* Ni2Si4TaZr in #99: BLYP calculated band gap 0.00 eV
* Au4AgCuAl2 in R-3m, +4.5% shear strain between [11-20] and [1-100]: EAM (force field) energy relative to the unstrained cell 2.600 meV/atom, shear stress 1.124 GPa
* LaSb2 in #129: DFT (r2SCAN) (remark: doubtful: it relaxed to a cell whose proportions differ from the given one's by over 8%) density of states within about 0.4 eV of the Fermi level 0.747 states/eV per atom
* Ga2AlP3 in Cm, Cm order with 39% unlike pairs: GFN1-xTB (tight binding) energy relative to the Cm order with 44% unlike pairs 4.164 meV/atom
* Bi4CoFe4 in #87: DFT (r2SCAN) density of states within about 0.2 eV of the Fermi level 0.482 states/eV per atom, spin polarisation near the Fermi level -2.66 %, largest spin moment on one atom 2.867 μB
* CuFeNb3 in #69: DFT (r2SCAN) density of states within about 0.2 eV of the Fermi level 1.108 states/eV per atom
* O3SrTi in #74: DFT (r2SCAN) mean electron effective mass 0.62 m_e; vs expt.: O3SrTi (Pm-3m): electron mass 1.5 mₑ (a cyclotron mass, at a low temperature, by quantum oscillations, on electron-doped single crystals)
* Se in #166: BEEF-vdW volume 28.1 Å³/atom; vs expt.: Se (P21/c): volume 29.81 Å³/atom (299 K, diffraction)
* As3Ga7P4 in #160: vdW-DF-C09 hole mass (harmonic mean over directions) 0.160 m_e
* Cd3SeTe2 in #139: WC volume 25.9 Å³/atom
* Mg4SeTe4Zn in #160: SevenNet-l3i5 (machine-learned potential) elastic constant C44 12.67 GPa, Poisson's ratio (Hill average) 0.320, longitudinal speed of sound in a polycrystal 3.773 km/s, transverse speed of sound in a polycrystal 1.942 km/s, elastic Debye temperature 204.1 K
* rutile O2Sn in #136, +3% biaxial (100) strain at constant perpendicular cell length: r2SCAN+rVV10 mean electron effective mass 0.18 m_e; vs expt.: unstrained O2Sn (P42/mnm): electron mass 0.3 m_e (density-of-states)